Calculations on Mo1 Se2 Te2 W1 in No. 156 (under biaxial strain of +1.5% in the (0001) plane) with PBE+D3(BJ) yield a length of lattice vector a of 3.438 angstrom, a unit-cell parameter c of 13.12 angstrom, a calculated density of 8.569 g/cm3, an average distance from each atom to its closest neighbor of 2.610 angstrom, a smallest first-neighbour distance of molybdenum of 2.551 angstrom and a largest Mo–ligand distance in the first coordination shell of 2.719 angstrom.
Calculations on Li2MnSiO4 in Fmm2 with GGA-PBEsol yield a CBM effective mass of 0.74 m₀.
In the lab, unstrained FeCO3 (R-3c) shows a volume of 9.77 Å³/atom (diffraction). With r2SCAN meta-GGA, we obtain for siderite (FeCO3) in R-3c (+1.5% uniaxial strain along [1-100]) a mean atomic volume of 10 Å3/atom.
With EAM (force field), we obtain for fluorite-type AuAl₂ (ε_[111] = -0.5%, uniaxial) a strain energy of -0.216 meV per atom and a uniaxial stress σ (positive in tension) of 0.705 GPa.
Calculations on C2 Ge2 Si3 Zr1 in No. 156 with MACE-MPA-0 (machine-learned potential) yield a mean atomic volume of 15 Å3/atom.
Calculations on Cd2 Hg2 Te5 Zn1 in No. 44 with PET-OMat-S (machine-learned potential) yield a formation energy from the elements of -0.3 eV per atom.
With mBJ, we obtain for Fe3GaO6 in R3 (+0.5% biaxial strain in the (0001) plane) a total magnetic moment per atom of 0.5 Bohr magnetons per atom.
Calculations on In2 N4 Sc1 Y1 in No. 25 (ε_[100] = +1.6%, uniaxial) with HSE06 hybrid DFT yield a computed band gap of 2.2 eV.
As measured, BiOBr (P4/nmm) has an optical gap of 2.64 eV (powder, indirect, diffuse reflectance Tauc plot). Calculations on matlockite-type BiOBr with PBE0@PBE yield a computed band gap of 3.8 eV.
With GGA-PBE, we obtain for GeTi2O4 in Fd-3m an electronic DOS in a window of about ±0.4 eV centered on the Fermi energy of 0.595 states/eV per atom, a spin polarisation of the electronic states near the Fermi level of 53.91 % and a maximum atom-resolved spin moment of 0.546 Bohr magnetons.
As measured, Ti2AlC (P63/mmc) has a band gap of 0 eV (MAX phase, a metal, no gap). With LAK, we obtain for Ti₂AlC MAX phase a computed band gap of 0.0 eV.
With DFT-LDA, we obtain for Mo2 S3 Te1 in No. 156 (remark: doubtful: it includes the strain energy of another functional's geometry) a formation energy from the elements of -0.8 eV per atom.
With HSE06 hybrid DFT, we obtain for Al1 As1 In1 P1 in No. 25 (ε_[100] = -2%, uniaxial) a computed band gap of 1.6 eV.
Calculations on Ba2 S6 Ti1 V1 in No. 164 with r2SCAN meta-GGA yield a maximum atom-resolved spin moment of 0.574 Bohr magnetons.
As measured, ZnS (P63mc) has a = 3.81, c = 12.46 Å (4H). As measured, ZnS (wurtzite, P63mc) has a density of 4.1 g/cm³ (300 K). Calculations on 4H-ZnS (input structure: variant 1 in space group P63mc) with GGA-PBE yield a calculated density of 4.018 g/cm3, an average distance from each atom to its closest neighbor of 2.355 angstrom, a length of lattice vector a of 3.845 angstrom, a unit-cell parameter c of 12.58 angstrom and a minimum Zn–neighbor distance d_min of 2.355 angstrom.
As measured, unstrained Ga1 In1 O3 (β-Ga2O3 type, C2/m) has a band gap of 3.3 eV (approximate). Calculations on Ga1 In1 O3 in No. 161 (under biaxial strain of +1.6% in the (112̄0) plane) with GGA-PBEsol yield a computed direct gap E_g,dir of 1.573 eV.